SrGa2 (space group P63/mmc) / DFT (LDA) / electronic DOS in a window of about ±0.4 eV centered on the Fermi energy 0.239 states/eV per atom
scheelite yttrium orthoniobate, -1.5% uniaxial strain along [001] / DFT-PBEsol / static dielectric constant κ 22
Cu2CoSnS4 (space group I-42m) / PET-OMat-S (machine-learned potential) (remark: not the ground state) / mean atomic volume 20 Å³/atom [expt.: volume 19.63 Å³/atom (diffraction)]
TaNb2Mo5 (space group I4/mmm) / DFT-HSE06 (remark: without LO-TO splitting) / highest optical phonon frequency at Γ 271 cm⁻¹
BaLuF₅ (space group P4/mmm) / HLE16 / conduction-band effective mass 1.00 m_0
BaAgO₂ (space group P4/mmm) / DFT-r2SCAN / resistivity–mean free path product in the basal plane 16.04 10⁻¹⁶ Ω m² / out-of-plane (c-axis) ρλ product 2545 10⁻¹⁶ Ω m²
D03 Mg₃La / DFT-PBEsol / electronic DOS in a window of about ±0.2 eV centered on the Fermi energy 0.521 states/eV per atom / ⟨v_F⟩ 5.364 10⁵ m/s / ħω_p (directional average) 4.068 eV / product of resistivity and electron mean free path, averaged over directions 16.51 10⁻¹⁶ Ω m²
gallium monoarsenide (GaAs), -1% biaxial strain in the (110) plane / PBEsol+D3 / E(ε) − E(0) 2.163 meV atom⁻¹ / average in-plane stress (σ_xx + σ_yy)/2 (tensile > 0) -1.547 GPa